Simulation summary

crystal  symmetry  case  theory  remark  result  experimental value
B1 baria  -  gap: HSE06, wavelength: 589, thickness: 500  r2SCAN+rVV10 with independent particles and HSE06's gap  -  polarization anisotropy of the absorption onset 0.00 eV; abs. coeff. (589 nm) 0.00 per μm; ε_∞ (IPA) 3.71; Abbe coefficient 26.4  electronic permittivity 3.83 (rocksalt)
defect chalcopyrite HgAl2Se4  I-4  -  r2SCAN+rVV10 with independent particles and HSE06's gap, at 589 nm  -  birefringence at 589 nm (if below the direct band gap) 0.085; refractive index n at 589 nm (below the direct band gap) 2.74  -
Ba2PbTeO6  C2/m  -  r²SCAN  -  electron band mass 0.45 m_e  -
LiF  I41md  -  HSE  -  calculated direct band gap 8.53 eV  LiF (Fm-3m): band gap 13.7 eV (single crystal, direct)
GaYTe  P-3m1, no. 164  -  r²SCAN  -  magnetic moment per atom 0.00 μ_B/atom  -
AlN3Cl2  C2/m, no. 12  -  r²SCAN  -  high-frequency dielectric constant 3.08  -
dipotassium monoxide  P42/mnm, no. 136  -  r²SCAN  -  calculated Kane energy at the minimum direct band gap 0.00 eV  -
Li3Br3Cl2O4  P2, no. 3  -  HSE  -  calculated direct band gap 2.80 eV  -
Y2O2(O2)  C2/m  -  HSE  without LO-TO splitting  highest Γ-point phonon frequency 989 cm^-1  -
CaAl2Si2O8  P-3c1  -  PBE0  -  magnetic moment per atom 0.00 μ_B/atom  -
LiGdCl4  I41/a  -  r²SCAN  -  calculated direct band gap 3.58 eV  -
Ti2Sr2O5  P42/mmc, no. 131  -  r²SCAN  -  mean atomic volume 13.3 A^3/atom  -
copper monobromide-IV  P4/nmm, no. 129  -  optB86b-vdW  -  mean atomic volume 21.6 A^3/atom  CuBr (F-43m): volume 23.03 Å³/atom (diffraction)
Al2Co  Fm-3m, no. 225  -  linear response in PBEsol  -  electron-phonon coupling parameter λ_el-ph 0.37  -
Cu3NaSe2  C2/m, no. 12  -  r2SCAN+rVV10  -  formation enthalpy -0.43 eV atom⁻¹  -
LiNi2P2  I4/mmm  -  GGA-PBEsol  -  intrinsic (phonon-limited) resistivity along the easy transport direction at 300 K 17.02 μΩ-cm; resistivity anisotropy ρ_max/ρ_min 1.20; ρ_ph(77 K) from Ziman's resistivity formula 2.52 μΩ-cm; temperature coefficient of resistivity (TCR) due to electron-phonon scattering at 300 K 0.39 % per K; Drude scattering time τ at 300 K 12.4 fs; PBEsol plasma energy 4.53 eV  -